DFT results

According to GGA-PBEsol, Pb substituting for Al (site 3 of 4) in TiCo2Ni3Al4 in P4mm (1 in 16) has a D(E) averaged from about 0.4 eV below to about 0.4 eV above E_F of 0.685 states/eV per atom.

According to DFT-LDA, a (100) slab of BaIn₃Mg (roughly 7 angstroms thick) has a work function Φ of 3.3 eV.

At the HSE level, perovskite CrO₃Sc (remark: not the ground state) shows a computed largest E_g near the Fermi energy of 4.170 eV, a computed energy separation between the highest filled and lowest empty states of 4.170 eV and a max. atomic spin moment m_s of 2.568 μ_B. In the lab, CrO3Sc (Pnma) shows an ordered moment of 2.7 μB (for Cr, 1.5 K, neutron powder diffraction).

According to GGA-PBEsol, the (11-20) surface of SrMg2F6 in P-31m (10.5 Å film) has an avg. NN distance r_NN of 1.999 Å, a film thickness (nucleus to nucleus) of 9.577 Å and a separation of the closest pair of atoms of 1.886 Å.